C11b PdTi₂, under biaxial strain of +0.75% in the (001) plane; MEAM (force field) (remark: doubtful: it relaxed to a cell whose proportions differ from the given one's by over 8%); volume per atom 16.2 Å3/atom [experimental value: unstrained PdTi2 (I4/mmm): volume = 16.00 Å³/atom (diffraction)]
ordered Cd₀.₅Zn₀.₅Se₀.₅Te₀.₅ (R3m); PET-OMAD-S (machine-learned potential); volume per atom 28.1 Å3/atom
rock salt RbCl; DFT (PBE) (remark: without LO-TO splitting); maximum zone-center phonon frequency (no LO-TO splitting) 102 1/cm [experimental value: RbCl (Fm-3m): highest zone-centre phonon = 118 cm⁻¹ (film, far-infrared transmission)]
WSiC2 (P3m1); DFT (PBEsol); lowest zone-center optical phonon frequency (negative if imaginary) 57.84 1/cm
ScNaS₂ (R3̄m); PET-OMAD-S (machine-learned potential); elastic Debye temperature θ_D 433.3 K
AlGa₂As₃ (I4̄m2); DFT (PBEsol) (remark: without LO-TO splitting); maximum zone-center phonon frequency (no LO-TO splitting) 373 1/cm
MoHfCP (P3m1); DFT (PBEsol); bulk resistivity at room temperature 51.6 μΩ-cm
AlCuPt (P3m1); DFT-LDA; formation energy from the elements -0.35 eV/atom
cubic BAs (F-43m), +0.75% biaxial strain in the (001) plane; PBE+D3; calculated electronic band gap 1.03 eV [experimental value: unstrained BAs (cubic (zinc blende), F-43m): band gap = 1.82 eV (single crystal, 300 K, UV-visible absorption)]
CuIr (P6̄m2); BLYP; N(E) within ~0.2 eV of E_F 1.139 states/eV per atom; average Fermi velocity 3.094 10⁵ m/s; direction-averaged Drude plasma frequency 6.254 eV; intraband plasma frequency ω_p (E ∥ ab) 7.094 eV; c-axis Drude plasma frequency 4.084 eV; mean ρ_0 × λ over crystal directions 6.411 10⁻¹⁶ Ω m²
cubic ZrN; DFT (PBEsol); volume per atom 11.8 Å3/atom [experimental value: volume = 11.99 Å³/atom (diffraction)]
L12 LuAl3 (Pm-3m); PET-OMAD-S (machine-learned potential) (remark: without LO-TO splitting); maximum zone-center phonon frequency (no LO-TO splitting) 256 1/cm